DFT results

DFT-PBEsol run on RuNi₃Ge₂Si₂ (Pm, monoclinic), -3% (001) biaxial strain finished: volume = 12.5 Å³ per atom
DFT-PBEsol run on ScInN₂ (C2/m, monoclinic) finished: static dielectric constant = 46.8
vdW-DF-cx run on MgPbO₂ (P4mm, tetragonal) (remark: doubtful: it relaxed to a cell whose proportions differ from the given one's by over 8%) finished: bulk modulus = 41 GPa
PBE+D3(BJ) run on SbSeI (Pnma), +1% uniaxial strain along [100], other dimensions held finished: mean distance to the nearest neighbour = 2.818 Å, shortest distance from I to its first shell of neighbours = 3.151 Å, longest distance from I to its first shell of neighbours = 3.151 Å
DFT-PBE run on Cu2ZnSnO4 (P-3m1), -1.6% biaxial strain in the (0001) plane (remark: doubtful: the smearing may have much effect on the result) finished: density of states within about 0.2 eV of the Fermi level = 0.571 states/eV per atom, largest spin moment on one atom = 0.002 μB
MACE-MPA-0 (machine-learned potential) run on H₃Cu₂O₃Cl (R3̄m, rhombohedral), +0.8% (101̄0) biaxial strain finished: volume = 11.2 Å³ per atom; vs experiment: unstrained H3Cu2O3Cl (R-3m): volume 10.50 Å³/atom (diffraction)
WC run on Hf₂TaGeO₈ (Pmm2, orthorhombic) finished: density of states within about 0.4 eV of the Fermi level = 0.172 states/eV per atom
PBE+D3(BJ) run on Cd2ZnCl6, sheet finished: ionization energy = 7.83 eV
DFT (LDA) run on Hg₃SeTe₂ (C222, orthorhombic) (remark: doubtful: it includes the strain energy of another functional's geometry) finished: energy relative to the I-4m2 order = 0.003 meV/atom
MEAM (force field) run on CSi₇ (Amm2, orthorhombic), +1.2% (100) biaxial strain finished: energy relative to the unstrained cell = 3.564 meV/atom, mean in-plane stress, positive in tension = 2.658 GPa
r2SCAN+rVV10 run on Sr₂ZrGeO₆ (Amm2, orthorhombic) (remark: doubtful: the cell is unstable against strain in DFT) finished: shear modulus (Hill average) = 72.68 GPa, Young's modulus (Hill average) = 183.1 GPa, Poisson's ratio (Hill average) = 0.259, longitudinal speed of sound in a polycrystal = 6.291 km/s, transverse speed of sound in a polycrystal = 3.586 km/s, elastic Debye temperature = 507.5 K
DFT-PBEsol run on Na3AuH4O4 (Cm) finished: volume = 10.2 Å³ per atom
PBE+D3(BJ) run on Sb₄S₃Te₃ (C2/m, monoclinic), +2% (001) biaxial strain finished: calculated band gap = 0.00 eV
MACE-MPA-0 (machine-learned potential) run on Ge₅Si₇ (P3m1, trigonal) finished: bulk modulus = 80 GPa
PBE0 run on Pb₂HfSnO₆ (P4/mmm, tetragonal) finished: calculated band gap = 4.28 eV
DFT (LDA) run on MoReS2Te2 (P-6m2) finished: density of states within about 0.2 eV of the Fermi level = 0.356 states/eV per atom
DFT-PBE run on HfZrSe2Te2, sheet, +3% uniaxial strain along a shortest lattice vector finished: lattice constant a = 3.986 Å, lattice constant b = 6.668 Å, mean distance to the nearest neighbour = 2.762 Å, height between the outermost atoms = 3.652 Å, shortest distance from Se to its first shell of neighbours = 2.678 Å, longest distance from Se to its first shell of neighbours = 2.729 Å
DFT-PBEsol run on ZnS (P63mc), +1% biaxial strain in the (0001) plane finished: calculated band gap = 1.99 eV; vs experiment: unstrained ZnS (phase not stated): band gap 3.66 eV (direct, bulk)
CHGNet 0.3.0+D3(BJ) (machine-learned potential) run on LiBiV₄O₁₂ (P1̄, triclinic) finished: lowest optical phonon at the zone centre (negative if imaginary) = -57.66 cm⁻¹
DFT-PBEsol run on LaAlH₆ (R3̄m, rhombohedral), -0.5% (0001) biaxial strain finished: energy relative to the unstrained cell = 0.323 meV/atom, mean in-plane stress, positive in tension = -0.864 GPa
PET-OMat-S (machine-learned potential) run on SbI₃ (antimony(III) iodide), 2D sheet, biaxial in-plane strain ε = +1.6% (remark: without LO-TO splitting) finished: highest zone-center phonon = 164 cm⁻¹
MACE-MPA-0 (machine-learned potential) run on HgCd2ZnO4 (P3m1) finished: elastic constant C44 = 12.79 GPa
DFT-r2SCAN run on InGaAs₂ (P3m1, trigonal), -0.8% (0001) biaxial strain finished: volume = 25.3 Å³ per atom
DFT-PBEsol run on AgGaSeTe (P3m1), -2.4% uniaxial strain along [0001] finished: density of states within about 0.2 eV of the Fermi level = 0.360 states/eV per atom, mean Fermi velocity = 6.384 10⁵ m/s, uniaxial stress, positive in tension = -1.639 GPa